Simulation summary

Formula  Space group  Case  Method  Mean atomic volume [Å3/atom]  observed
PtSe<sub>2</sub> (platinum diselenide)  R-3m  at a pressure of 2 GPa  HSE06+D3(BJ)  20.4  PtSe2 (P-3m1) at ambient pressure: volume 20.18 Å³/atom (diffraction)
Ag1 F2 H1  P6<sub>3</sub>/mmc  -  PBEsol  13.9  -